First-principles data

We ran PBEsol on PtCo₃Pd (Imm2) (in the FeCo₃Pd lattice) and found that its magnetization M is 1.16 μ_B/atom.
We ran HSE06 on Ge₃Si₃C₂ (Pmm2) (under uniaxial strain of -2.4% in the [001] direction) and found that its theoretical electronic band gap is 0.49 eV.
We ran PET-OMat-S+D3(BJ) (machine-learned potential) on In₂AlP₃ (Imm2) and found that its volume per atom is 23.6 Å³/atom.
We ran AM05 on Mo6IrRh (Pm-3) and found that its enthalpy of formation is -0.06 eV/atom.
When Cd₂Sn₂STe₃ (P4mm) is calculated with r2SCAN, the DOS near E_F (about ±0.2 eV) is 0.244 states/eV per atom.
We ran B1WC on C₆H₈Al₂O₄ (P-1) (under uniaxial strain of -1% in the [001] direction) and found that its theoretical lowest direct bandgap is 4.517 eV.
We ran PBEsol on CdMg₇S₅Se₃ (P3m1) and found that its volume per atom is 24.1 Å³/atom.
When Hf₃ZrIn₂C₂ (P-3m1) (ordered P-3m1 structure with 0% unlike-atom pairs) is calculated with PBEsol, the enthalpy of formation is -0.78 eV/atom.
We ran PBEsol on PbCdSn2Te4 (P2/m) and found that its lowest zone-centre optic mode frequency (negative when imaginary) is 23.65 cm-1.
We ran SevenNet-0 (machine-learned potential) on Y₂ScFe₉ (R-3m) and found that its volume per atom is 14.8 Å³/atom.
When CaLaScCu₆ (P6/mmm) is calculated with PET-OMat-S (machine-learned potential), the enthalpy of formation is -0.13 eV/atom.
When FeSi-type RuSi (P2₁3) (under uniaxial strain of +1.6% in the [110] direction) is calculated with HSE06, the theoretical electronic band gap is 0.69 eV. Experiment gives unstrained RuSi (P213) a band gap of 0.26 eV (electrical transport).
We ran AM05 on Ca₃FeNb₂O₉ (P-3m1) and found that its magnetization M is 0.27 μ_B/atom.
We ran HSE06+D3 on C16H8F4I2N2O2 (P-1) and found that its cell length a is 4.407 Å, its lattice parameter b is 7.841 Å, its cell length c is 13.61 Å, its ρ is 2.227 g/cc, its average nearest-neighbour interatomic distance is 1.262 Å and its minimum distance from F to its nearest neighbors is 1.338 Å. In the lab, it shows a = 4.228, b = 8.009, c = 13.569 Å (single crystal, 90 K, single-crystal X-ray diffraction, on the paper's own axes).
We ran SevenNet-l3i5 (machine-learned potential) on BaSb₄O₆ (P4/mmm) and found that its lowest zone-centre optic mode frequency (negative when imaginary) is -375.8 cm-1.
When CdHgZn₂Te₄ (Cm) (biaxially strained by +1% in the (001) plane, cell otherwise fixed) is calculated with HSE06@PBE, the theoretical lowest direct bandgap is 0.994 eV.
When FeIr₄Si₂ (R-3m) is calculated with PBEsol+DMFT, the maximum PM-phase persistent d-shell moment is 2.656 Bohr magnetons and the maximum equal-time d-shell moment is 2.841 Bohr magnetons.
We ran HSE06 on MgIn₂CdCl₆ (R3) and found that its conduction-band effective mass is 0.45 m_0.
We ran HSE06 on Sn₂ZrO₄ (P4₂/mbc) (in the Sn₂TiO₄ lattice) and found that its average nearest-neighbour interatomic distance is 2.069 Å and its Zr-site bond length averaged over the 6 nearest neighbours is 2.061 Å.
We ran r2SCAN on CdHg₂Zn₂Te₅ (R3m) and found that its enthalpy of formation is -0.39 eV/atom.
When MoCrSb₄ (Cm) is calculated with HISS, the DOS near E_F (about ±0.4 eV) is 0.274 states/eV per atom and the largest local magnetic moment (spin contribution) is 3.677 Bohr magnetons.
We ran SCAN+rVV10 on Sc₅AgS₈ (F-43m) (remark: doubtful: it includes the strain energy of another functional's geometry) and found that its enthalpy of formation is -2.00 eV/atom.
We ran PET-OMat-S (machine-learned potential) on MgTe (P4₂/mnm) (under uniaxial strain of +0.5% in the [100] direction) and found that its volume per atom is 36.1 Å³/atom. Experiment gives unstrained MgTe (P63mc) a volume of 33.00 Å³/atom (diffraction).
When La₂YAu₃O₆ (C2/m) is calculated with PBEsol, the volume per atom is 18.0 Å³/atom.
When a 2D sheet of GaB₃N₂P₂ (uniaxial strain of +2% in the sheet plane, transverse to the shortest primitive vector, no Poisson relaxation) is calculated with LAK (remark: doubtful), the valence band maximum below the vacuum level is 5.37 eV.
When BaZrHf2O7 (C2) is calculated with DSH, the theoretical electronic band gap is 6.15 eV.
We ran MACE-MPA-0 (machine-learned potential) on Ni₂Se₃ (R-3) and found that its enthalpy of formation is -0.28 eV/atom.
When K₄RuO₄ (C2/m) is calculated with MACE-MPA-0 (machine-learned potential), the lowest zone-centre optic mode frequency (negative when imaginary) is 96.04 cm-1.
We ran PET-OMAD-S (machine-learned potential) on Ga₄Al₃N₇ (R3m) and found that its lowest zone-centre optic mode frequency (negative when imaginary) is 83.51 cm-1.
We ran GFN1-xTB (tight binding) on Pb₄SSeTe₂ (Fmmm) and found that its polycrystalline shear modulus in the Voigt-Reuss-Hill approximation is 47.78 GPa, its polycrystalline Young's modulus (Hill) is 123.5 GPa, its highest Gamma-point phonon wavenumber of the calculated cell is 247.9 cm-1, its energy relative to the ordered Pmmm structure is -75.42 meV atom⁻¹, its isotropic Poisson ratio (VRH) is 0.292 and its speed of sound (longitudinal, polycrystalline) is 4.226 km s⁻¹.
We ran rVV10 on C₁₈H₁₀F₂N₂O₄ (P-1) and found that its volume per atom is 10.0 Å³/atom. As measured, it has a volume of 10.92 Å³/atom (293 K, diffraction).
We ran DD-RSH-CAM+SOC on Li₃GaN₂ (Ia-3) (biaxially strained by -3% in the (110) plane, cell otherwise fixed) and found that its theoretical lowest direct bandgap is 4.558 eV. Experiment gives unstrained Li3GaN2 (cubic, Ia-3) a band gap of 4.15 eV.